Simulation summary

Calculations on a sheet of Ga4Se3Te3 with revTPSS yield a theoretical bandgap energy of 0.55 eV. With DFT-PBE, we obtain for Hf3ZrN4 (Cmmm) (+2% biaxial strain in the (001) plane, other dimensions held) a theoretical bandgap energy of 0.00 eV. Calculations on NaInW2O8 (sodium indium double tungstate) (I-4) with DFT-PBEsol yield a theoretical bandgap energy of 2.08 eV. With WC, we obtain for NbWMo2 (Cmm2) a theoretical bandgap energy of 0.00 eV. Calculations on HfSSe (R3m) (-1% uniaxial strain along [1-100]) with PBE+D3(BJ) yield a theoretical bandgap energy of 0.26 eV. With DFT-PBEsol, we obtain for CrZnTe2 (R-3m) (remark: not the ground state) a theoretical bandgap energy of 0.00 eV. With DFT-PBEsol, we obtain for ordered Na0.5Li2.5Bi (P3m1) (on the lattice of NaLi5Sb2) a theoretical bandgap energy of 0.40 eV. Calculations on β-K2CO3 (C2/c) (+1% uniaxial strain along [010]) with r2SCAN+rVV10 yield a theoretical bandgap energy of 4.54 eV. Calculations on KY2CuS4 (Cmcm) with DFT-PBE yield a theoretical bandgap energy of 0.93 eV. Calculations on an isolated sheet of Sn6MgZnO8 (+2% biaxial strain in its plane) with DFT-PBEsol yield a theoretical bandgap energy of 2.49 eV. Calculations on ordered In0.5Ga0.5Se (P3m1) (-0.75% biaxial strain in the (0001) plane) with HSE06@PBE yield a theoretical bandgap energy of 1.35 eV. Calculations on NaInB2C2 (P-3m1) (at 3 GPa) with DFT (LDA) yield a theoretical bandgap energy of 0.00 eV. With DFT-r2SCAN, we obtain for SrAgSH (P4/nmm) a theoretical bandgap energy of 1.76 eV. With DFT-PBE, we obtain for Cu2PbGeSe4 (I-4) (-1.5% biaxial strain in the (001) plane) (remark: doubtful: the gap is so narrow that the bands may be crossed or inverted) a theoretical bandgap energy of 0.03 eV. With DFT-r2SCAN, we obtain for monoclinic InGaO3 (C2/m) a theoretical bandgap energy of 2.03 eV. Experimentally, it has a band gap of 3.3 eV (β-Ga2O3 type, approximate). Calculations on Ga3InAlN5 (Cm) with mBJ yield a theoretical bandgap energy of 2.37 eV. Calculations on CdHgZn2Te4 (R3m) (+1.5% biaxial strain in the (0001) plane) with DFT-PBEsol yield a theoretical bandgap energy of 0.21 eV. Calculations on 1T-titanium(IV) selenide (+0.75% biaxial strain in the (0001) plane) with PBE+D2 yield a theoretical bandgap energy of 0.00 eV. Experiment gives unstrained TiSe2 (1T, normal (undistorted) phase, P-3m1) a band gap of 0.08 eV (single crystal, ARPES). Calculations on Ba3In2O6 (I4/mmm) (-2.4% uniaxial strain along [001]) with SCAN yield a theoretical bandgap energy of 1.27 eV. Measurements on unstrained Ba3In2O6 (tetragonal, I4/mmm) find a band gap of 2.8 eV (powder). Calculations on YIn2GaO6 (R3) (+2% uniaxial strain along [1-100], other dimensions held) with DFT-HSE06 yield a theoretical bandgap energy of 3.31 eV. Calculations on an isolated sheet of ordered HfS0.5Se1.5 (on the lattice of Pt2SSe3) with PBE+D3(BJ) yield a theoretical bandgap energy of 0.43 eV. With GFN1-xTB (tight binding), we obtain for Mo4SSe7 (P3m1) (+1% biaxial strain in the (0001) plane) (remark: doubtful: it relaxed to a cell whose proportions differ from the given one's by over 8%) a theoretical bandgap energy of 0.44 eV. With vdW-DF-cx, we obtain for ordered Mg0.4Zn0.6O (R3m) (-1% uniaxial strain along [0001]) a theoretical bandgap energy of 1.33 eV. When Mg0.4Zn0.6O (alloy, wurtzite, P63mc) is measured, the optical gap is 4.35 eV (film, 298 K, approximate, excitonic absorption edge, barrier layers, optical transmittance). Calculations on NaMgAs (P4/nmm) (-1.5% uniaxial strain along [100]) with DFT (LDA) yield a theoretical bandgap energy of 0.97 eV. With HSE06@PBE, we obtain for Y2InGaO6 (P-6m2) (at 4 GPa) a theoretical bandgap energy of 4.06 eV. Calculations on rutile-type ZrO2 (P42/mnm) (on the lattice of SnO2) with HSE06@PBE yield a theoretical bandgap energy of 5.63 eV. Experiment gives unstrained ZrO2 (P21/c) a band gap of 5.5 eV. With PBEsol+U, we obtain for Mg2Zn2STe3 (Cm) a theoretical bandgap energy of 1.22 eV. With PBE0@PBE, we obtain for HfWO5 (Pmn21) (at 2.5 GPa) a theoretical bandgap energy of 3.18 eV. Calculations on ZrHf3Si4 (Pmm2) (at 3 GPa) with DFT-PBE yield a theoretical bandgap energy of 0.00 eV. With GW (G0W0@PBE), we obtain for InBiS2 (P3m1) a theoretical bandgap energy of 1.74 eV. With WC, we obtain for KYS2 (R-3m) (-3% biaxial strain in the (0001) plane) a theoretical bandgap energy of 2.15 eV. In the lab, KYS2 (R-3m) shows a band gap of 4.01 eV (doped, band edge in photoluminescence excitation). Calculations on CoF2 (cobalt difluoride) (P42/mnm) (-3% biaxial strain in the (001) plane) with PBE+U yield a theoretical bandgap energy of 3.45 eV.